Simulation summary

Crystal & Symmetry & Case & Method & Remark & Result & experimental value \\
\hline
InAlO$_{3}$ & R3m, rhombohedral & neutral point defect $\mathrm{V_{Al}}$, simulation box of 35 atoms & DFT-PBE & - & net spin moment of the cell 3 μB; largest spin moment on one atom 0.484 μB & - \\
Sr$_{4}$Bi$_{3}$ & I$\bar{4}$3d, cubic & neutral point defect $\mathrm{Bi_{i}}$, simulation box of 28 atoms & BLYP & - & density of states within about 0.4 eV of the Fermi level 0.334 states/eV per atom & - \\
YNbO$_{4}$ & P2/c, monoclinic & (001) facet, film thickness 10.5 Å & DFT (LDA) & - & electron affinity 3.91 eV & - \\
Fe2S3 & R-3c & - & PET-MAD-S 1.6 (machine-learned potential) & - & volume 13.5 Å³ per atom & - \\
AuCuAl$_{2}$ & P2$_{1}$/m, monoclinic & (100) facet, film thickness 18.6 Å & DFT (LDA) & doubtful: it includes the strain energy of another functional's geometry & surface energy 1.42 J/m² & - \\
Zn$_{6}$SeS$_{2}$Te$_{3}$ & P31m, trigonal & point defect $\mathrm{Ga_{Zn}}$ (next to 2 S, 1 Se and 1 Te), 1 out of 18 & DFT-PBEsol & - & lattice constant a 7.097 Å; lattice constant c 6.674 Å; mean distance from the doped site to its 4 nearest neighbours 2.599 Å; change in volume per atom 1.113 % & - \\
Mg2Cd4ZnHgTe8 & Imm2 & neutral Mg vacancy (site 1 of 2), 32-atom cell, from the pure elements & PET-OMat-S (machine-learned potential) & - & defect formation energy 3.12 eV & - \\
HfWO$_{4}$ & P4/mmm, tetragonal & (101) facet, film thickness 5.7 Å & DFT (LDA) & doubtful: it includes the strain energy of another functional's geometry & surface energy 1.36 J/m² & - \\
Zr$_{2}$Ag & I4/mmm, tetragonal & - & DFT-r2SCAN & - & density of states within about 0.2 eV of the Fermi level 0.536 states/eV per atom; mean Fermi velocity 4.487 10⁵ m/s & - \\
InGaNSb & P3m1 & (11-20) surface, 7.8 Å film & PBE+D4 & - & surface energy 0.39 J/m² & - \\
BaPbNb$_{2}$O$_{6}$ & P4/mmm, tetragonal & neutral point defect $\mathrm{V_{Ba}}$, simulation box of 40 atoms & DFT-PBEsol & - & mean outward shift of the defect site's first shell of neighbours 0.047 Å; largest shift of a host atom 0.274 Å & - \\
GaAl$_{5}$P$_{5}$As & Cm, monoclinic & point defect $\mathrm{S_{P}}$ (site 1 of 5), 6.67% S doping & DFT-PBE & - & lattice constant a 17.06 Å; lattice constant b 3.912 Å; lattice constant c 7.835 Å; mean distance from the doped site to its 4 nearest neighbours 2.450 Å; change in volume per atom -0.441 % & - \\
HfZrTi2O8 & Imm2 & (100) surface, 10.1 Å film & DFT-PBEsol & doubtful: it includes the strain energy of another functional's geometry & surface energy 0.98 J/m² & - \\
CoIrGa$_{6}$ & Pmn2$_{1}$, orthorhombic & - & DFT (LDA) & doubtful: it includes the strain energy of another functional's geometry & energy of formation -0.34 eV per atom & - \\
WSSe & Cm, monoclinic & atomically thin sheet, 1-layer slab & HSE06@PBE & - & theoretical band gap 2.20 eV & WSSe (P3m1): optical gap = 1.84 eV (film, 1 layer, photoluminescence band centre) \\
Ti3Sn & Cmcm & - & PW91 & - & theoretical band gap 0.00 eV & - \\
Y$_{3}$InGa$_{3}$AlN$_{8}$ & C222, orthorhombic & - & SevenNet-l3i5+D3(BJ) (machine-learned potential) & - & energy of formation -0.83 eV per atom & - \\
ordered Sn$_{0.2}$Ge$_{0.8}$Se$_{0.2}$Te$_{0.8}$ & R3m, rhombohedral & (11$\bar{2}$0) facet, film thickness 8.4 Å & DFT (LDA) & doubtful: it includes the strain energy of another functional's geometry & surface energy 0.48 J/m² & - \\
In$_{2}$NP & P3m1, trigonal & (11$\bar{2}$0) facet, film thickness 3.8 Å & PET-OMAD-S (machine-learned potential) & - & surface energy 0.47 J/m² & - \\
monoclinic NbSeSBr₂ & Cm, #8 & - & PET-OMAD-S+D3(BJ) (machine-learned potential) & - & volume 22.5 Å³ per atom & - \\
CrFe$_{2}$ & - & thin (10$\bar{1}$0)-oriented layer, approximately 10 Å thick, {211} in cubic notation, with ruthenium replacing the outermost iron & DFT-PBE & doubtful & net moment 0.66 μB per atom & - \\
LiLaIn$_{6}$ & P4/mmm, tetragonal & - & revPBE+D3(BJ) & - & density of states within about 0.4 eV of the Fermi level 0.454 states/eV per atom & - \\
As$_{2}$SSe$_{2}$ & Cm, monoclinic & atomically thin sheet, 2 ML & PBE+D3(BJ) & - & cleavage energy 0.49 J/m² & - \\
Al3NPAs & Imm2 & - & DFT-r2SCAN & - & lattice constant a 3.676 Å; lattice constant b 3.679 Å; lattice constant c 15.14 Å; density 3.257 g/cm³; mean distance to the nearest neighbour 2.183 Å; shortest distance between two atoms 2.025 Å & - \\
elpasolite Cs$_{2}$NaYF$_{6}$ & Fm$\bar{3}$m, cubic & - & DFT-r2SCAN & - & lattice constant a 9.012 Å & a = 9.075 Å (powder, diffraction) \\
Ag$_{2}$NiSn & P4/nmm, tetragonal & (100) facet, film thickness 8.3 Å & DFT-PBE & doubtful & density of states within about 0.2 eV of the Fermi level 0.381 states/eV per atom & - \\
Be$_{3}$ZnS$_{2}$Te$_{2}$ & R3m, rhombohedral & (11$\bar{2}$0) facet, film thickness 3.8 Å & DFT-HSE06 & - & theoretical smallest direct gap 4.141 eV & - \\
ordered InP$_{0.5}$As$_{0.5}$ & P3m1, trigonal & (11$\bar{2}$0) facet, film thickness 6.4 Å & DFT-PBE & - & theoretical smallest direct gap 1.301 eV & - \\
ordered MgS$_{0.25}$Se$_{0.75}$ & R3m, rhombohedral & neutral point defect $\mathrm{V_{Se}}$ (site 2 of 3), simulation box of 32 atoms & B3LYP & - & theoretical widest gap near the Fermi level 2.629 eV; theoretical gap between filled and empty levels 2.629 eV & - \\
Ga$_{2}$AlP$_{2}$As & P3m1, trigonal & neutral point defect $\mathrm{P_{As}}$, simulation box of 24 atoms & HSE06@PBE & - & theoretical widest gap near the Fermi level 2.151 eV; theoretical gap between filled and empty levels 2.151 eV & - \\
SiO$_{2}$ & P6$_{3}$22, hexagonal & - & DFT-PBE & - & lattice constant a 5.101 Å; lattice constant c 8.629 Å & a = 5.01 Å (β-tridymite (intermediate)) \\
ScB12 & Fm-3m & (001) surface, 7.4 Å film & DFT-PBEsol & - & mean distance to the nearest neighbour 1.731 Å; distance between the film's outermost nuclei 6.030 Å; shortest distance between two atoms 1.631 Å & - \\